Sc3In2N5 (space group R-3m), +0.8% biaxial strain in the (0001) plane / GGA-PBEsol / elastic strain energy 1.934 meV per atom / average in-plane stress (σxx + σyy)/2 (tensile > 0) 3.499 GPa
AlGa5PAs5 (space group No. 156), +1.5% [1-100] uniaxial strain / HSE06@PBE / calculated lowest direct bandgap 1.081 eV
3C-SiC (space group No. 216) / revTPSS (remark: doubtful: it includes the strain energy of another functional's geometry) / ΔHf -0.4 eV/atom; vs experiment: formation enthalpy -65.3 kJ/mol, or -0.338 eV/atom (β, cubic, 298 K)
TaVNb2O10 (space group Cm) / r²SCAN (remark: doubtful: the cells may differ in a second way, such as a distortion that only some of them made, so their differences needn't come from the stated change) / harmonic mean of the directional hole effective masses 2.380 m0
Hf2CSi (space group Pmmn) / LAK (remark: doubtful: it includes the strain energy of another functional's geometry) / ΔHf -0.6 eV/atom
cubic perovskite PbCsF3 / GGA-PBE / lattice parameter a 4.899 Å / ρ 5.607 g cm⁻³ / average nearest-neighbour interatomic distance 2.653 Å / minimum nearest-neighbour distance for Pb 2.450 Å; vs experiment: a = 4.8 Å (diffraction), density 6 g/cm³
Pb2Cs2Br3I3 (space group No. 65), +1.5% biaxial strain in (010), no Poisson relaxation / GGA-PBEsol / CBM effective mass 0.17 m0
Pt2Fe (space group No. 164) / MS2 / electronic DOS in a window of about ±0.2 eV centered on the Fermi energy 0.712 states/eV per atom / average electron speed at the Fermi level 5.414 10⁵ m/s / spin polarization around the Fermi energy -35.10 % / largest local spin magnetic moment μ_spin 3.167 Bohr magnetons
VTi2HfO8 (space group No. 3), +2% [010] uniaxial strain, lateral dimensions fixed / LDA / average nearest-neighbour interatomic distance 1.922 Å / shortest V nearest-neighbour distance 1.892 Å / maximum first-shell V–neighbour separation r_max 1.940 Å
GaIn7P4As4 (space group No. 25) / PET-OMAD-S (machine-learned potential) / V/N 26 A^3/atom
MgZnO2 (space group P4/mmm), -3% uniaxial strain along [100] / GGA-PBE / elastic strain energy 6.909 meV per atom / uniaxial tensile stress (negative in compression) -7.647 GPa
PbAl2 (space group No. 164) / GGA-PBEsol / V/N 22 A^3/atom
wurtzite MgTe (space group P63mc), -1.2% biaxial strain in the (0001) plane / GW (G₀W₀@PBEsol) / calculated lowest direct bandgap 3.708 eV; vs experiment: unstrained MgTe (β, wurtzite, P63mc): band gap 3.49 eV (direct)
RuCu3 (space group Fm-3m) / PET-OMat-S (machine-learned potential) / V/N 13 A^3/atom
SnGePb14 (space group No. 111) / r²SCAN+rVV10+SOC (remark: doubtful: it includes the strain energy of another functional's geometry) / ΔHf 0.2 eV/atom
AlBaSiH (space group No. 156), (10-10) in-plane biaxial strain of +2% / GGA-PBEsol (remark: without LO-TO splitting) / highest-frequency Γ mode without LO–TO splitting 1221 cm^-1